DFT results

Formula, Space group, System, expt., Theory, Remark, Result
Sb2SiO5, C2/c, -, -, hybrid DFT (HSE06), -, calculated electronic band gap 4.60 eV
LiNiAu6, Fm-3m, -, -, DFT (r2SCAN), -, atomic volume 16.0 Å^3/atom
Li₅Nb₆O₁₂Rb, "P3̄, No. 147", -, -, DFT (r2SCAN), -, compression modulus 105 GPa
La2MgSnO6, P21/c, -, -, r2SCAN+rVV10, -, mass per unit volume 6.68 g cm⁻³; energy relative to the most stable decomposition products -22 meV/atom; atomisation energy per atom 6.23 eV atom⁻¹
BeCaO₂, "I4̄2d, No. 122", -, -, r2SCANh, -, atomic volume 10.0 Å^3/atom
CoMg₆O₇, "R3̄, No. 148", -, -, DFT (r2SCAN), -, mean linear thermal expansion coefficient at room temperature within the full quasi-harmonic approximation (r2SCAN) 11.2 ppm/K; fraction of the positive contribution to thermal expansion canceled by modes with negative Grüneisen parameters at room temperature (r2SCAN) 0.00 %
SeSn₃Te₂, "P3̄m1, No. 164", -, -, r2SCAN+rVV10, -, shear modulus 32 GPa; Young modulus 79 GPa
Hf₂O₅Sn, "P2₁/c, No. 14", -, -, hybrid DFT (HSE06), -, calculated electronic band gap 3.33 eV
CoScSi, "Pnma, No. 62", (101) slab, -, RPBE, "on (101), next to Co, Sc and Si", "Ea(N₂(g) dissociative adsorption, RPBE) 0.07 eV; RPBE energy barrier for N₂ dissociation from the molecularly adsorbed state 1.03 eV; RPBE energy of the N₂ dissociation transition state relative to the gas-phase molecule and clean surface 0.07 eV; final-state energy EFS for N₂ dissociation (adjacent fragments, RPBE) -0.55 eV"
Bi₂HfO₁₂Sc₂Sn, "Cmm2, No. 35", -, -, r2SCAN+rVV10, -, atomic volume 12.6 Å^3/atom
samarium(III) bromide, "Cmcm, No. 63", -, -, hybrid DFT (HSE06), 4f levels left out, calculated electronic band gap 3.68 eV
SiW, "P4/nmm, No. 129", -, -, DFT (r2SCAN), -, heat of formation -0.23 eV atom⁻¹
LuTc2, P63/mmc, -, -, DFT (r2SCAN), -, shear modulus 25 GPa; Young modulus 72 GPa
BiTa₂, "P4/nmm, No. 129", -, -, DFT (r2SCAN), -, net spin moment 0.00 μB per atom
LiSn₂Te₃, "P4/mmm, No. 123", (110) slab, -, DFT (r2SCAN), -, E_surf 0.19 J/m2
Hg₉K₇MoS₂₀Tl₃, "C2, No. 5", -, -, r2SCAN+rVV10, -, net spin moment 0.00 μB per atom
AgCd₄Li₃Rh₄Sn₄, "P4̄3m, No. 215", -, -, r2SCAN+rVV10, -, mass per unit volume 8.91 g cm⁻³; energy relative to the most stable decomposition products 59 meV/atom; atomisation energy per atom 3.49 eV atom⁻¹; total density of states (TDOS) at EF 0.48 per eV per atom
In₂P₄SiZn, "I4̄2m, No. 121", -, -, r2SCAN+rVV10, -, net spin moment 0.00 μB per atom
La₆O₁₂W, "R3̄, No. 148", "(0001) slab, against: Si", -, r2SCAN+rVV10, -, semilocal IP 5.77 eV; semilocal EA 2.22 eV
Pd₂TiZn, "Fm3̄m, No. 225", -, -, DFT (r2SCAN), -, mean formation energy of a set of vacancies 1.17 eV
α-germanium monosulfide, -, H at an interstitial site, -, "the study of a defect (r2SCAN+rVV10, against HSE06's band edges)", -, E_f(defect) at EF = (EV + EC)/2 for the most favorable chemical potentials 1.41 eV
AlGaO₃, "Pna2₁, No. 33", -, -, DFT (r2SCAN), -, atomic volume 8.8 Å^3/atom
As₄Br₂F₄Ir₄Sr₅, "P4/nmm, No. 129", -, -, r2SCAN+rVV10, -, mass per unit volume 7.81 g cm⁻³; energy relative to the most stable decomposition products -5 meV/atom; atomisation energy per atom 5.23 eV atom⁻¹; total density of states (TDOS) at EF 0.22 per eV per atom
InAl4N5, Cmc21, -, "Al0.8In0.2N (alloy, P63mc): band gap = 4.24 eV (film, along c, 300 K, spectroscopic ellipsometry)", DFT (r2SCAN), -, calculated electronic band gap 3.39 eV
NiPt₃Ta₂, "Pmm2, No. 25", -, -, DFT (r2SCAN), -, net spin moment 0.00 μB per atom
Ba₄Ir₁₁Rh₁₂Tb₈, "P2/m, No. 10", "(001) slab, a different cut", -, DFT (r2SCAN), -, E_surf 0.51 J/m2
AsCa₁₆La₇O₄₈Sb₈, "P1, No. 1", -, -, r2SCANh, -, high-frequency dielectric constant 3.65; min ω_opt(Γ) 35 cm⁻¹; maximum zone-center phonon frequency with LO-TO splitting 743 cm⁻¹
Cu₂La₂O₇Sr, "I4/mmm, No. 139", -, -, DFT (r2SCAN), -, mass loss as O₂ in the first decomposition step 1.6 %
AgLa₁₆Ni₇O₃₂, "P1̄, No. 2", -, -, r2SCAN+U, the magnetic order is undecided, largest atomic magnetic moment 1.62 Bohr magnetons; magnetisation μ0M 0.01 T; energy by which FM order is favored over the best competing order -80.2 meV per magnetic atom
ordered BeSe₀.₃₇₅S₀.₆₂₅, "P4̄, No. 81", -, -, hybrid DFT (HSE06), -, net spin moment 0.00 μB per atom
Y2Ru3Ge5, P4/mnc, -, -, DFT (r2SCAN), -, heat of formation -0.67 eV atom⁻¹
Zn3WO6, P-421m, (001) surface, -, "HSE06, as a correction to r2SCAN+rVV10", -, E_vac − E_VBM (HSE06) 10.83 eV; electron affinity χ calculated with HSE06 7.24 eV